Simulation summary

Compound & Symmetry & experiment & Functional & Result \\
\hline
ThTi2N4 & #59 & - & DFT-r2SCAN & formation energy per atom -1.71 eV atom⁻¹ \\
LaGd2Au2In & P-3m1 & - & DFT-r2SCAN & theoretical energy gap 0.00 eV \\
Sr3Cr2O8 & #5 & Sr3Cr2O8 (monoclinic, orbitally ordered, C2/c): saturation moment per atom = 0.1515 μB (single crystal, in a saturating field, 1.5 K, pulsed high-field magnetisation) & r2SCAN+U & largest atomic magnetic moment 0.77 μ_B; magnetization 0.13 T; energy by which FM order is favored over the best competing order 1 meV per magnetic atom \\
Na2B4O7 (anhydrous sodium tetraborate) & #149 & Na2B4O7 (P-1): volume = 10.13 Å³/atom (diffraction) & DFT-PBE & average volume per atom 9.7 Å3/atom \\
CsMnI3 & Pm-3m & CsMnI3 (P63/mmc): Néel temperature = 11.1 K (neutron diffraction) & r2SCAN+rVV10 fit to orders, Monte Carlo & Néel point from a spin-model fit to magnetic orders 105 K \\
Hf4Al3 & #191 & - & DFT-PBE & average volume per atom 19.3 Å3/atom \\
Fe5V3O12 & #5 & - & r2SCAN+U & magnetization M 0.15 Bohr magnetons per atom \\
Y3Ge3Si2 & #189 & - & DFT-r2SCAN & average volume per atom 20.9 Å3/atom \\